Computed values

| Crystal | Space group | Case | Functional | Remark | Result | expt. |
|---|---|---|---|---|---|---|
| Mn6Ni16P7 | Fm-3m, cubic | - | r²SCAN | - | volume 11 Å³/atom | volume 11.57 Å³/atom (diffraction) |
| Zr2NiP | P21/m, monoclinic | (012) slab, spin polarisation off | r²SCAN | - | surface energy 1.7 J/m2 | - |
| Ti8O13 | R-3, rhombohedral | - | r²SCAN | - | bulk modulus 179 GPa | - |
| Ti2Sn | P63/mmc, hexagonal | - | r²SCAN | - | bulk modulus 122 GPa | - |
| Co4GaGe3 | R3, rhombohedral | (11-23) slab | r²SCAN | - | surface energy 1.6 J/m2 | - |
| Sr4Ru2O9 | P321 | - | r²SCAN | - | largest atomic moment 1.42 μB; magnetisation 0.00 T; lead of parallel spins over the best other order -32 meV per magnetic atom | - |
| monoclinic NbTe2 | C2/m | - | rev-vdW-DF2 | - | net moment 0.0 μB/atom | - |
| TiGe | Pnma, orthorhombic | - | the RPA on formation and cohesion (on r2SCAN's orbitals) | from hcp Ti | formation energy by the RPA -0.59 eV per atom | - |
| chalcopyrite zinc silicon diarsenide | - | - | HSE06, with r2SCAN's spin-orbit correction | - | computed band gap in the cell 1.69 eV | band gap 1.7 eV |
| RhAu8 | I4/mmm, tetragonal | (110) slab | r²SCAN | - | surface energy 1.1 J/m2 | - |
| K2VO3 | Cmcm, orthorhombic | - | r2SCAN+DMFT on the frontier bands at 600 K | - | instantaneous local moment along one axis by DMFT on the frontier bands 1 μB | - |
| dimolybdenum nitride | I41/amd, tetragonal | - | r2SCAN+DMFT at 600 K, paramagnetic | - | mass enhancement by DMFT 1.13; electronic heat capacity coefficient γ by DMFT, per formula unit 5.2 mJ/(mol K²); instantaneous local moment by DMFT 1.717 μB; lasting local moment by DMFT 0.09 μB; paramagnet's gap by DMFT 0.0 eV | Mo2N (phase not stated): band gap 0 eV (a metal, no gap) |
| Ca4AsBr5 | Cmmm, orthorhombic | - | derived from diffusion Monte Carlo on cohesion (with LDA's fixed nodes) and from the RPA on formation and cohesion (on r2SCAN's orbitals) | - | shortfall of the RPA's cohesive energy 0.27 eV per atom | - |
| Ag3ZrTe4 | P-43m, cubic | - | r2SCAN+rVV10 | - | density 6.07 g/cm³; energy above competing phases 95 meV/atom; cohesive energy 3.54 eV/atom; states at Fermi level 1.00 per eV per atom | - |
| Au2Bi | Fd-3m | (100) surface | r²SCAN | perhaps lowered by a distortion | surface energy 0.7 J/m2 | - |
| LaIr2O6 | P-31m | - | HSE06 | - | computed band gap 0.7 eV | - |
| Mn2VGa | Fm-3m, cubic | - | r²SCAN | - | energy given off on taking up N2 4.09 eV per molecule; mass that the first step takes up as N2 6.1 % | - |
| ZnZrN2 | I41/amd, tetragonal | - | r²SCAN | - | net moment 0.0 μB/atom | - |
| layered antiperovskite Li7O2Br3 | I4/mmm | - | HSE06 | - | computed least direct gap 6.22 eV | - |
| TlBa2Cr2F11 | I4/mmm, tetragonal | - | r2SCAN+U | - | computed least direct gap 4.16 eV | - |
| CoAs2O6 | P-31m, trigonal | (0001) slab | r²SCAN | may be polar | surface energy 1.8 J/m2 | - |
| ScNi3Ge2 | P63/mmc, hexagonal | - | r²SCAN | - | bulk modulus 142 GPa | - |
| CaMo2O4 | I41/amd, tetragonal | - | r2SCAN+U | - | largest atomic moment 1.78 μB; magnetisation 0.00 T; lead of parallel spins over the best other order -81.3 meV per magnetic atom | - |
| full-Heusler Co2TiSn | - | - | PBEsol+Gutzwiller | - | mass enhancement by the Gutzwiller approximation 1.23; electronic heat capacity coefficient γ by the Gutzwiller approximation, per formula unit 12.4 mJ/(mol K²); root-mean-square local moment along one axis by the Gutzwiller approximation, on the most magnetic site 1.49 μB | - |